First-principles data

Compound & Symmetry & Theory & Remark & Atomic volume [Å³/atom] & observed \\
\hline
Hg2ZnTe2S & Cm & PET-MAD-S 1.6 (machine-learned potential) & - & 30 & - \\
NiFe & R$\bar{3}$m & DFT (PBE) & - & 11 & NiFe (P4/mmm): volume = 11.49 Å³/atom (diffraction) \\
Si$_{7}$C & Cm & Tersoff (force field) & - & 18 & - \\
ordered Al$_{0.125}$Ga$_{0.875}$N & P3m1 & DFT (PBE) & - & 12 & - \\
Fe$_{2}$PtNi$_{9}$ & P4/mmm & MACE-MPA-0 (machine-learned potential) & - & 12 & - \\
magnesium indium selenide (MgIn$_{2}$Se$_{4}$) & R$\bar{3}$m & vdW-DF-cx & - & 28 & - \\
perovskite lanthanum rhodium oxide & - & PET-MAD-S 1.6 (machine-learned potential) & - & 13 & volume = 12.43 Å³/atom (294 K, diffraction) \\
ordered Ta$_{0.5}$Nb$_{0.5}$WSO$_{3}$ & Cm & r2SCAN meta-GGA & - & 13 & - \\
rock-salt strontium monoselenide & Fm$\bar{3}$m & DFT-LDA & - & 29 & volume = 30.23 Å³/atom (diffraction) \\
TiSnSi8C10 & R3m & GFN1-xTB (tight binding) & - & 11 & - \\
B3P2As & I-4m2 & DFT (PBEsol) & - & 12 & - \\
cesium strontium chloride (CsSrCl$_{3}$) & Cm & PET-MAD-S 1.6 (machine-learned potential) & doubtful & 36 & - \\